Simulation summary

crystal & symmetry & system & theory & remark & result & measured \\
\hline
Rb₄Br₃Cl & Im-3m & - & WC & - & CBM effective mass 0.31 mₑ & - \\
NiSi₂ (nickel disilicide) & Fm-3m & pressure: 12 GPa & r2SCAN meta-GGA & - & volume per atom 12 Å^3/atom & NiSi2 (Fm-3m) at ambient pressure: volume 13.17 Å³/atom (diffraction) \\
InGaPSb & P3m1 & biaxially strained by -2% in the (0001) plane & PET-MAD-S 1.6 (machine-learned potential) & - & lowest Γ-point phonon frequency excluding acoustic modes (imaginary reported as negative) 42.42 cm-1 & - \\
CsCl-type CuZr & - & - & HSE06 hybrid DFT & doubtful & largest local magnetic moment (spin contribution) 0.402 μ_B & - \\
MgAg₂ & Fd-3m & - & vdW-DF & - & incompressibility 61 GPa & - \\
As₈Se₉ & R-3m & - & DFT (PBE) & doubtful: it includes the strain energy of another functional's geometry & formation enthalpy -0.1 eV per atom & - \\
MgZn3O4 & Pm & +1.5% shear strain between [001] and [100] & rigid-ion Morse (force field) & - & strain energy 0.345 meV/atom; τ 0.630 GPa & - \\
chalcopyrite zinc germanium arsenide & - & lattice parameters set to ZnSiAs₂ values & DFT (PBEsol) & - & calculated band gap E_g 0.4 eV & unstrained ZnGeAs2 (chalcopyrite, I-42d): band gap 1.15 eV (300 K) \\
Cd3ZnS3Se & P3m1 & - & PET-MAD-S 1.6 (machine-learned potential) & - & volume per atom 25 Å^3/atom & - \\
CrMoCSi & R3m & - & DFT-LDA & - & DOS near E_F (about ±0.2 eV) 0.867 states/eV per atom; average electron speed at the Fermi level 3.008 10⁵ m/s & - \\
rocksalt tin monophosphide & - & - & DFT-LDA & doubtful & average electron speed at the Fermi level 14.31 10⁵ m/s & - \\
MnGe₃SSe₃ & R3m & - & DFT (PBE) & doubtful: the gap is so narrow that the bands may be inverted & reciprocal of the direction-averaged inverse hole effective mass 0.064 mₑ & - \\
K₃Fe₂Cl₇ & I4/mmm & - & PET-OMat-S (machine-learned potential) & - & volume per atom 26 Å^3/atom & - \\
InAlSb₂ & P-4m2 & biaxially strained by -1.5% in the (001) plane & GW (G0W0 from PBE) & - & calculated band gap E_g 0.8 eV & - \\
Sr₂TiSnO₆ & P4/mmm & - & DFT (PBE) & - & calculated band gap E_g 2.7 eV & - \\
MgCdS₂ & R3m & biaxially strained by -2% in the (0001) plane & DFT (PBEsol) & - & volume per atom 23 Å^3/atom & - \\